First-principles data

- alpha-Si3N4: MACE-MPA-0 (machine-learned potential) average volume per atom 11 Å³ per atom; vs measured: volume 10.49 Å³/atom (diffraction)
- trigonal CdZn5S6 (P3m1): PBE+D3(BJ) average volume per atom 20 Å³ per atom
- SiSn (Cm): MACE-MPA-0 (machine-learned potential) average volume per atom 27 Å³ per atom
- Zr4Hf3N7 (C2/m), +1% biaxial strain in the (001) plane: MACE-MPA-0 (machine-learned potential) average volume per atom 12 Å³ per atom
- orthorhombic AuHgSn8 (C222): SevenNet-l3i5 (machine-learned potential) average volume per atom 28 Å³ per atom
- Ni (P63/mmc), no spin: PBEsol average volume per atom 10 Å³ per atom; vs measured: Ni (Fm-3m): volume 10.94 Å³/atom (diffraction)
- tetragonal LaCuOS (P4/nmm), (110) in-plane biaxial strain of +0.5%: PBE average volume per atom 17 Å³ per atom; vs measured: unstrained LaCuOS (P4/nmm): volume 17.00 Å³/atom (diffraction)
- rhombohedral Pb2NI (R-3m): PBE average volume per atom 26 Å³ per atom
- orthorhombic SrCa3Si8 (C222), under uniaxial strain of -3.6% in the [010] direction: r2SCAN average volume per atom 21 Å³ per atom
- simple cubic Bi (Pm-3m): r2SCAN+D3(BJ) average volume per atom 34 Å³ per atom; vs measured: Bi (R-3m): volume 35.39 Å³/atom (diffraction)
- rhombohedral ScGa2AlO6 (R3): PBEsol average volume per atom 10 Å³ per atom
- CaMn5O8 (C2): PBE+U average volume per atom 12 Å³ per atom
- rhombohedral GaAl4As4Sb (R3m): GFN1-xTB (tight binding) average volume per atom 23 Å³ per atom
- rhombohedral PtTe (R-3m): PBE+D3(BJ) average volume per atom 22 Å³ per atom; vs measured: volume 22.65 Å³/atom (diffraction)
- orthorhombic PbGe3S2Se2 (Imm2): optB88-vdW average volume per atom 25 Å³ per atom
- orthorhombic Au2S3 (Fdd2): vdW-DF-C09 average volume per atom 20 Å³ per atom
- monoclinic MoMnB8 (P2/m): PET-OMat-S (machine-learned potential) average volume per atom 8 Å³ per atom
- Ge9Si (R3m), -2.4% biaxial strain in the (0001) plane: Tersoff (force field) average volume per atom 22 Å³ per atom
- trigonal BiSbTe2 (P3m1): SevenNet-l3i5+D3(BJ) (machine-learned potential) average volume per atom 33 Å³ per atom
- GaN: LDA average volume per atom 11 Å³ per atom; vs measured: volume 11.52 Å³/atom (diffraction)
- tetragonal Ruddlesden-Popper Sr3Hf2O7: SevenNet-0 (machine-learned potential) average volume per atom 15 Å³ per atom
- cubic Co2PtGe (Fm-3m): PBE average volume per atom 13 Å³ per atom
- orthorhombic Ga2Al2N3P (Pmm2): LDA average volume per atom 13 Å³ per atom
- orthorhombic CaZrPb2Si2 (Imm2): PET-OMat-S (machine-learned potential) average volume per atom 26 Å³ per atom